Computed values

| formula | symmetry | case | observed | theory | remark | result |
|---|---|---|---|---|---|---|
| MnCo3PbGa3 | R3, rhombohedral | +2% equibiaxial strain in (0001) | - | r2SCAN+rVV10 | - | total magnetic moment per atom 0.69 μB/atom |
| Sr2ZrPbO6 | P4/mmm, tetragonal | - | - | SevenNet-l3i5 (machine-learned potential) | - | incompressibility 132 GPa |
| Ni3Au3Sn2 | Amm2 | - | - | MACE-MPA-0 (machine-learned potential) | - | enthalpy of formation 0.00 eV per atom |
| spinel Y2CaS4 | - | - | - | PET-OMAD-S+D3(BJ) (machine-learned potential) | - | enthalpy of formation -2.22 eV per atom |
| Li8SiGeO8 | Amm2, orthorhombic | +0.5% [010] uniaxial strain | - | DFT (PBE) | - | direction-averaged hole mass mh (harmonic mean) 2.904 m0; strain energy Es 0.068 meV/atom; uniaxial stress σ (positive in tension) 0.706 GPa |
| InCu3O2 | Cmme, orthorhombic | - | - | MACE-MPA-0 (machine-learned potential) | - | enthalpy of formation -0.51 eV per atom |
| Mg2Pb (dimagnesium plumbide) | Fm-3m, cubic | under uniaxial strain of +3% in the [001] direction, other dimensions fixed | - | DFT (PBEsol) | without LO-TO splitting | maximum zone-center phonon frequency (no LO-TO splitting) 199 cm-1 |
| Sr4RuIrO8 | C2/m, monoclinic | -2% equibiaxial strain in (010) | - | DFT (PBEsol) | - | distance from Ru to its farthest first-shell neighbor 2.026 Å; (010) out-of-plane strain 1.828 % |
| TiSiO4 (titanium orthosilicate) | Pmma, orthorhombic | using the SnSiO4 cell parameters | - | DFT (PBE) | doubtful | direction-averaged hole mass mh (harmonic mean) 1.400 m0 |
| TiO2 (titanium(IV) oxide) | P6_222, hexagonal | - | TiO2 (P42/mnm): volume = 10.39 Å³/atom (300 K, diffraction) | DFT (PBE) | - | volume 20.2 Å³ per atom |
| Fe2PdNi | Pmm2 | - | - | PET-OMat-S (machine-learned potential) | - | enthalpy of formation 0.00 eV per atom |
| RuIr | Pm-3m, cubic | using the RuTa cell parameters | - | WC | - | total magnetic moment per atom 0.82 μB/atom |
| Sr3O2S | P-3m1 | - | - | DFT (PBEsol) | - | volume 19.8 Å³ per atom |
| W3MoS8 | Imm2 | -1% uniaxial strain along [100] | - | PBE+D3(BJ) | - | volume 17.3 Å³ per atom |
| Ir2Cu | I4/mcm, tetragonal | -2% equibiaxial strain in (001) | - | DFT (PBE) | - | computed Eg 0.00 eV |
| Mn3Ni3SbP2 | P-6, hexagonal | +2.4% equibiaxial strain in (0001) | - | MACE-MPA-0 (machine-learned potential) | - | strain energy Es 6.097 meV/atom; mean in-plane normal stress in the tension-positive convention 2.928 GPa |
| InF (indium(I) fluoride) | - | freestanding sheet | - | r2SCAN meta-GGA | - | valence band maximum below the vacuum level 5.08 eV |
| TaW2MoSe8 | Pmm2, orthorhombic | - | - | r2SCAN+rVV10 | doubtful: it includes the strain energy of another functional's geometry | enthalpy of formation -0.70 eV per atom |
| Pb2HfTiO6 | Pmm2, orthorhombic | - | - | LAK | - | computed Eg 2.92 eV |
| Cd3STe2 | I4/mmm, tetragonal | - | - | DFT (PBEsol) | - | density of electronic states g(E) within roughly 0.2 eV on either side of the Fermi level 0.246 states/eV per atom |
| FeCoNi2B4 | Cm, monoclinic | - | - | DFT (PBE) | - | enthalpy of formation -0.32 eV per atom |
| Ca2BiTaO6 | I4/m | - | - | HSEsol | - | computed Eg 3.53 eV |
| Pb2MgS2Se | P-3m1, trigonal | +2% equibiaxial strain in (0001) | - | DFT (PBEsol) | - | strain energy Es 4.902 meV/atom; mean in-plane normal stress in the tension-positive convention 1.704 GPa |
| EuPrCuS3 | Pnma, orthorhombic | - | a = 11.082, b = 4.071, c = 11.446 Å (powder X-ray diffraction, on the paper's own axes) | PBE+U | - | a-axis length 11.17 Å; unit cell dimension b 4.099 Å; unit cell dimension c 11.55 Å |